First-principles data

Within DFT-PBEsol, AlYN2 (P3m1) is found to have a hole conductivity effective mass (directional harmonic mean) of 1.903 m_0, a Hill shear modulus of 42.54 GPa, a polycrystalline Young's modulus (Hill) of 115.8 GPa, an elastic constant C11 of 199.9 GPa and an elastic constant C12 of 92.72 GPa.
Within DFT-PBEsol, TiNiCu2Al8 (P422) (-1.2% biaxial strain in the (110) plane) is found to have a (110) out-of-plane strain of 1.343 %.
Within PBE+D3(BJ), W2S3Se (P-3m1) is found to have a formation enthalpy of -0.9 eV/atom.
Ga2PAs (P3m1) (on the lattice of Al2PAs) was studied in DFT-PBE, where its CBM effective mass equals 0.10 m_0.
Measurements on Pt2Si (I4/mmm) find a volume of 15.49 Å³/atom (diffraction). Pt2Si (Pnma) was studied in DFT-PBEsol, where its cell volume per atom equals 14 Å³/atom.
Within DFT (r2SCAN), GaNa3F6 (Fm-3m) (remark: doubtful) is found to have a hole conductivity effective mass (directional harmonic mean) of 3.243 m_0.
SnInLi (P6_3/mmc) was studied in DFT-PBEsol, where its crystallographic density Dx equals 5.774 g/cc, its mean nearest-neighbour distance equals 2.987 angstrom, its a-axis lattice constant equals 5.082 angstrom, its length of lattice vector c equals 6.185 angstrom and its average In-site bond length (11 nearest neighbors) equals 3.171 angstrom.
Cd2Zn2Se3Te (P3m1) was studied in TASK, where its CBM effective mass equals 0.16 m_0.
AgH2AlCO5 (Imma) was studied in DFT (LDA), where its cell volume per atom equals 9 Å³/atom.
Al3YB2N6 (P3m1) was studied in DFT-PBEsol, where its DOS near EF (about ±0.4 eV) equals 0.393 states/eV per atom.
Within DFT (LDA), HgZn2In (F-43m) is found to have a DOS near EF (about ±0.2 eV) of 0.348 states/eV per atom and a Fermi velocity averaged over the Fermi surface of 16.31 10⁵ m/s.
GaAuSe2 (P3m1) (at 3 GPa) was studied in PET-OMat-S (machine-learned potential), where its cell volume per atom equals 25 Å³/atom.
CoAgGaSb (Pmn21) was studied in DFT (r2SCAN) (remark: doubtful: it includes the strain energy of another functional's geometry), where its formation enthalpy equals 0.2 eV/atom.
Within WC, Ta2ZrC3 (C2/m) (C2/m order with 50% unlike pairs) (remark: doubtful: it includes the strain energy of another functional's geometry) is found to have a formation enthalpy of -0.8 eV/atom.
Mn2SrBaO6 (P-6m2) (-2.4% uniaxial strain along [1-100]) was studied in DFT (r2SCAN) (remark: not the ground state), where its average Poisson strain equals 0.548 %.
Al2YLuO6 (R32) (+1% biaxial strain in the (0001) plane) was studied in DFT-PBE, where its calculated E_gap equals 5.0 eV.